Computed values

| formula | symmetry | case | method | bulk modulus K [GPa] | measured |
|---|---|---|---|---|---|
| WSe2 | P63/mmc, no. 194 | on the lattice of WS2 | PBE+D3(BJ) | 127 | unstrained WSe2 (P63/mmc): bulk modulus 72 GPa |
| AlPO4 | I-4, no. 82 | - | MACE-MPA-0 (machine-learned potential) | 23 | AlPO4 (berlinite, P3121): bulk modulus 36 GPa (single crystal, isothermal, pressure derivative assumed 4, static compression) |
| AuGaAl | F-43m, no. 216 | on the lattice of CuGaAl | DFT (r2SCAN) | 230 | - |
| CoNiCu | Imm2 | - | PET-OMat-S (machine-learned potential) | 180 | - |
| ScBiFe2O6 | R3, no. 146 | - | MACE-MPA-0 (machine-learned potential) | 131 | - |
| L12 NiAu3 | - | - | DFT (PBEsol) | 184 | - |
| CaAl2TiO6 | P4/mmm | - | MACE-MPA-0 (machine-learned potential) | 187 | - |
| trigonal Te | P3221 | - | PET-OMat-S (machine-learned potential) | 24 | bulk modulus 19.4 GPa (trigonal chain structure, high-pressure x-ray diffraction) |
| LiBiPb2O6 | R3, no. 146 | - | MACE-MPA-0 (machine-learned potential) | 75 | - |
| FeCoNi2 | Pmma | - | PET-OMat-S (machine-learned potential) | 180 | - |
| InAl2Bi3 | P3m1, no. 156 | - | DFT (PBEsol) | 40 | - |
| ZrZn2Al | P4/mmm, no. 123 | - | MACE-MPA-0 (machine-learned potential) | 120 | - |
| Al2AgCu | P-6m2, no. 187 | - | DFT (PBEsol) | 111 | - |
| Zn6SeS2Te3 | P31m, no. 157 | - | Stillinger-Weber (force field) | 89 | - |
| Pb6MgSe7 | R-3m, no. 166 | - | MACE-MPA-0 (machine-learned potential) | 46 | - |
| Au3Ag2 | P-3m1, no. 164 | - | SevenNet-0 (machine-learned potential) | 94 | - |
| La2ScTa | Pmm2, no. 25 | - | MACE-MPA-0 (machine-learned potential) | 43 | - |
| Ge-I | - | - | rSCAN | 72 | bulk modulus 77.2 GPa |
| Ni9Al2Ge | P4/mmm, no. 123 | - | SevenNet-l3i5 (machine-learned potential) | 195 | - |
| MgZnSe2 | Pmc21, no. 26 | - | DFT (PBE) | 50 | - |
| PtFe5 | Cmmm, no. 65 | - | MACE-MPA-0 (machine-learned potential) | 197 | - |
| NiAs-type MoN | P63/mmc, no. 194 | - | DFT (PBE) | 337 | MoN (P63mc): bulk modulus 345 GPa (powder, synchrotron X-ray diffraction in a diamond anvil cell) |
| Cd2SSe | P3m1 | - | DFT (PBE) | 49 | - |
| rock salt LiBr | - | - | PET-MAD-S 1.6 (machine-learned potential) | 28 | bulk modulus 23.8 GPa (rocksalt, 293 K) |